## Zn4Te3S in Amm2
r2SCAN results
mean atomic volume: 27.5 A^3/atom

## Al2GeSe in I-42d, tetragonal
MS1 results
mean atomic volume: 23.9 A^3/atom

## LiTaRuSi in F-43m
r2SCAN results
mean atomic volume: 13.6 A^3/atom

## Co3Pt2Ni3 intermetallic in R-3m, rhombohedral
MACE-MPA-0 (machine-learned potential) results
mean atomic volume: 12.5 A^3/atom

## CePt2Al3 intermetallic in P6/mmm, hexagonal
r2SCAN results
mean atomic volume: 17.8 A^3/atom

## W2Ti2S5Se3 in P3m1
r²SCAN+rVV10 results
mean atomic volume: 19.7 A^3/atom

## Ir2Ga2Sn intermetallic in P-3m1, trigonal
PBEsol results
mean atomic volume: 17.2 A^3/atom

## C8H18N2O4 in C2/m, monoclinic, external pressure of 3 GPa
rVV10 results
mean atomic volume: 7.1 A^3/atom
expt.: C8H18N2O4 (C2/m) at ambient pressure: volume 8.38 Å³/atom (298 K, diffraction)

## ordered SrSe0.25Te0.75 in Cmmm, orthorhombic, -2.4% [100] uniaxial strain
PBEsol results
mean atomic volume: 34.1 A^3/atom

## cotunnite-type SnCl2 in Pnma, orthorhombic
LDA results
mean atomic volume: 24.2 A^3/atom
expt.: volume 26.49 Å³/atom (diffraction)

## MnRu2PtNi4 in P4/mmm
r2SCAN results
remark: doubtful
mean atomic volume: 12.7 A^3/atom

## ordered W0.5Mo0.5S3 in P3m1, trigonal
PBEsol results
mean atomic volume: 25.8 A^3/atom

## Hf3IrHg2Al3 intermetallic in P-62m, hexagonal, external pressure of 12 GPa
PET-OMat-S (machine-learned potential) results
mean atomic volume: 17.3 A^3/atom

## ordered Hf0.5Ti0.5Br3 in P-31m, trigonal, +1.5% equibiaxial strain in (11-20)
r²SCAN+D3(BJ) results
mean atomic volume: 30.0 A^3/atom

## TiRh4Al5 intermetallic in P4/mmm, tetragonal
r2SCAN results
mean atomic volume: 13.8 A^3/atom

## Lu2NiZnO6 in C2/m
vdW-DF-cx results
mean atomic volume: 10.6 A^3/atom

## B2AsSb in R3m, rhombohedral
PBEsol results
mean atomic volume: 15.7 A^3/atom

## orthorhombic tridymite (SiO2) in C2221
PET-OMat-S (machine-learned potential) results
mean atomic volume: 15.6 A^3/atom
expt.: volume 15.08 Å³/atom (diffraction)

## IrI3 in R-3
vdW-DF-cx results
mean atomic volume: 32.0 A^3/atom

## Zr2W3Cr intermetallic in R-3m, rhombohedral
PBEsol results
mean atomic volume: 17.2 A^3/atom

## 2H-SrNiO3, external pressure of 6 GPa
rev-vdW-DF2 results
mean atomic volume: 11.3 A^3/atom

## SrCa2Cr3Ni3P6 in F222, orthorhombic, external pressure of 9 GPa
r2SCAN results
mean atomic volume: 14.6 A^3/atom

## barium manganese oxide (Ba2Mn3O5) in Immm, orthorhombic
PBEsol results
mean atomic volume: 14.2 A^3/atom

## MgIr2Ga2 intermetallic in P4/mbm, tetragonal, external pressure of 1.5 GPa
MACE-MPA-0 (machine-learned potential) results
mean atomic volume: 15.3 A^3/atom

## ScPd3B in Pm-3m
PBEsol results
mean atomic volume: 14.5 A^3/atom

## BaSe2S in P-421m, tetragonal
r2SCAN results
mean atomic volume: 28.1 A^3/atom

## yttrium scandium nitride (YScN2) in C2/m, monoclinic
PBEsol results
mean atomic volume: 12.7 A^3/atom

## ordered LuSc1.5Ga0.5N3 in Pm, monoclinic
PBEsol results
mean atomic volume: 11.6 A^3/atom

## BaScCuSe3 in Cmcm, +3% uniaxial strain along [100]
SevenNet-l3i5 (machine-learned potential) results
mean atomic volume: 24.8 A^3/atom

## niobium telluride (Nb5Te4) in I4/m, tetragonal, +2% [001] uniaxial strain
PBEsol results
mean atomic volume: 21.3 A^3/atom
expt.: unstrained Nb5Te4 (I4/m): volume 21.63 Å³/atom (diffraction)

## Fe3Sn intermetallic in P63/mmc, hexagonal
SevenNet-l3i5 (machine-learned potential) results
mean atomic volume: 13.9 A^3/atom
expt.: volume 13.98 Å³/atom (diffraction)

## TaTi2Se6 in C2/m
BEEF-vdW results
mean atomic volume: 24.5 A^3/atom